Computed values

## ReK$_{2}$H$_{9}$ (P$\bar{6}$2m)
DFT-r2SCAN results
C11: 33.3 GPa
C12: 15.8 GPa
C13: 12.1 GPa
C33: 30.4 GPa
C44: 9.8 GPa

## D022 Al$_{3}$Nb (I4/mmm), at a temperature of 300 K
DFT-r2SCAN results
median speed of the phonons responsible for heat conduction along the hardest heat-flow direction: 3.3 km/s
median τ$_{ph}$ (heat carriers, lowest-κ direction): 13 ps

## Rb$_{3}$NpO$_{4}$(OH)$_{2}$·3H$_{2}$O (C2/c)
DFT-r2SCAN results
root-mean-square displacement of Rb along one axis at 298 K: 0.155 Å
root-mean-square displacement of Np along one axis at 298 K: 0.110 Å
root-mean-square displacement of O along one axis at 298 K: 0.161 Å
root-mean-square displacement of H along one axis at 298 K: 0.186 Å

## Al$_{3}$IrCa$_{2}$ (P6$_{3}$/mmc)
PBEsol with spin–orbit coupling results
RMS Fermi speed: 0.36 ×10⁶ m/s
Allen–Dynes logarithmically averaged phonon energy: 21 meV
coupling-weighted RMS phonon energy: 25 meV
EPC constant λ × second moment of the phonon energy ⟨ω²⟩: 220 meV²
phonon energy at which the cumulative electron-phonon coupling λ(ω) reaches half its total: 22 meV
energy of the highest-frequency phonon mode: 49 meV

## NH$_{4}$LiPO$_{3}$F (P2$_{1}$/c), conduction electrons
HSE06 with spin–orbit coupling results
maximum power factor divided by relaxation time at room temperature: 3.0 ×10¹⁰ W/(m K² s)
maximum power factor divided by relaxation time at 600 K: 8.5 ×10¹⁰ W/(m K² s)
maximum power factor divided by relaxation time at 900 K: 15 ×10¹⁰ W/(m K² s)

## CrLiS$_{2}$ (P$\bar{3}$m1)
DFT-r2SCAN results
average frequency weighted by the Li partial VDOS: 257 1/cm
average frequency weighted by the Cr partial VDOS: 235 1/cm
average frequency weighted by the S partial VDOS: 262 1/cm

## AgC5O3NH4S (C2), holes
r2SCAN with spin–orbit coupling results
remark: The holes are so heavy that they may hop rather than move in bands, which the calculation assumes
absolute Seebeck coefficient S(T = 300 K) at doping level N = 1e+18 cm⁻³: 717 μV/K
absolute Seebeck coefficient S(T = 300 K) at doping level N = 1e+19 cm⁻³: 518 μV/K
absolute Seebeck coefficient S(T = 300 K) at doping level N = 1e+20 cm⁻³: 320 μV/K
absolute Seebeck coefficient S(T = 300 K) at doping level N = 1e+21 cm⁻³: 124 μV/K

## Hg2SO4 (P2/c), holes
HSE06 with spin–orbit coupling results
absolute Seebeck coefficient S(T = 600 K) at doping level N = 1e+18 cm⁻³: 516 μV/K
absolute Seebeck coefficient S(T = 600 K) at doping level N = 1e+19 cm⁻³: 320 μV/K
absolute Seebeck coefficient S(T = 600 K) at doping level N = 1e+20 cm⁻³: 143 μV/K
absolute Seebeck coefficient S(T = 600 K) at doping level N = 1e+21 cm⁻³: 48 μV/K

## Lu$_{4}$Ca$_{3}$O$_{9}$ (R3), conduction electrons
r2SCAN with spin–orbit coupling results
absolute Seebeck coefficient S(T = 600 K) at doping level N = 1e+18 cm⁻³: -477 μV/K
absolute Seebeck coefficient S(T = 600 K) at doping level N = 1e+19 cm⁻³: -282 μV/K
absolute Seebeck coefficient S(T = 600 K) at doping level N = 1e+20 cm⁻³: -113 μV/K

## MgHg2Te3 (Cc), at 300 K
r2SCAN+rVV10 results
third-order force as a percentage of the second-order force for classical thermal displacements: 27
four-phonon scattering as a percentage of all scattering of heat-carrying phonons: 36

## CuLaOS (P4/nmm)
DFT-r2SCAN results
root-mean-square displacement of La along one axis at 298 K: 0.074 Å
root-mean-square displacement of Cu along one axis at 298 K: 0.143 Å
root-mean-square displacement of O along one axis at 298 K: 0.082 Å
root-mean-square displacement of S along one axis at 298 K: 0.096 Å

## 2H-MoS2 (P63/mmc)
r2SCAN+rVV10 and r2SCAN results
wavenumber of the most intense Raman band: 385 1/cm
% of total integrated Raman intensity in the dominant peak: 51
Raman efficiency dS/dΩ of the most intense line: 2000 ×10⁻⁹ per cm per sr
sum of the scattering efficiencies of all Raman lines: 4000 ×10⁻⁹ per cm per sr
average electronic contribution to the dielectric constant: 11.70
experiment: electronic permittivity 6.2 (single crystal, along c, oscillator fit to polarized infrared reflectance)

## C$_{2}$H$_{18}$N$_{8}$O$_{8}$P$_{2}$ (P$\bar{1}$)
r2SCAN+rVV10 results
remark: has imaginary modes; without LO-TO splitting
highest phonon wavenumber at q = 0 (without LO–TO splitting): 3582 1/cm

## Li$_{2}$P$_{2}$S$_{6}$ (C2/m)
DFT-r2SCAN results
remark: without LO-TO splitting
highest phonon wavenumber at q = 0 (without LO–TO splitting): 643 1/cm

## SnBi$_{2}$Se$_{4}$ (R$\bar{3}$m)
r2SCAN and r2SCAN+rVV10 results
highest polar LO phonon frequency: 175 1/cm

## ordered WTe$_{1.5}$Se$_{0.5}$ (Pm)
r2SCAN+rVV10 results
avg. on-site spring constant k of W: 297 N/m
avg. on-site spring constant k of Te: 146 N/m
avg. on-site spring constant k of Se: 179 N/m

## Zn$_{2}$BaSi$_{2}$ (I4/mmm)
DFT-r2SCAN results
Drude plasma frequency in the a direction: 4.2 eV
c-axis plasma frequency: 3.2 eV

## Al$_{3}$Zr$_{5}$N (P6$_{3}$/mcm)
DFT-r2SCAN results
frequency-pressure slope of the highest phonon mode: 7.3 cm-1/GPa
γ$_{i}$ of the highest-frequency mode: 1.51
minimum mode Grüneisen parameter γ$_{min}$ (ω ≥ 50 cm-1): -0.1
bulk modulus of elasticity: 119 GPa

## pyrite-type PbO$_{2}$, at a temperature of 300 K
DFT-r2SCAN results
third-order force as a percentage of the second-order force for classical thermal displacements: 17
four-phonon scattering as a percentage of all scattering of heat-carrying phonons: 16
coherence contribution to lattice thermal conductivity in percent: 8

## Cu$_{3}$BaO$_{4}$ (Cmmm)
DFT-r2SCAN results
largest phonon frequency in the Brillouin zone: 614 1/cm
frequency of the uppermost LO branch as q → 0: 613 1/cm
⟨ω$_{ph}$⟩: 284 1/cm
Debye temperature Θ$_{D}$ based on the mean phonon frequency ⟨ω⟩: 545 K
widest gap in the phonon density of states: 37 1/cm
ZPVE: 52.8 meV atom⁻¹

## VSrO$_{3}$ (I4/mcm)
r2SCAN+U results
cell volume per atom: 11 Å³ per atom
experiment: VSrO3 (Pm-3m): volume 11.35 Å³/atom (diffraction)

## VZn$_{2}$IO$_{7}$ (Pc)
DFT-r2SCAN results
computed lowest direct bandgap: 3.06 eV
computed fundamental gap including spin–orbit effects: 3.05 eV

## KZnAs (P63/mmc)
r2SCAN+rVV10 results
root-mean-square displacement of potassium along the c axis at 298 K: 0.124 Å
√⟨u_⊥c²⟩ of K at 298 K: 0.136 Å
root-mean-square displacement of zinc along the c axis at 298 K: 0.114 Å
√⟨u_⊥c²⟩ of Zn at 298 K: 0.099 Å
root-mean-square displacement of arsenic along the c axis at 298 K: 0.147 Å
√⟨u_⊥c²⟩ of As at 298 K: 0.090 Å

## Na2U2SiO8F2 (I41/amd), holes
r2SCAN with spin–orbit coupling results
maximum power factor divided by relaxation time at room temperature: 4.9 ×10¹⁰ W/(m K² s)
maximum power factor divided by relaxation time at 600 K: 8.6 ×10¹⁰ W/(m K² s)
maximum power factor divided by relaxation time at 900 K: 9.9 ×10¹⁰ W/(m K² s)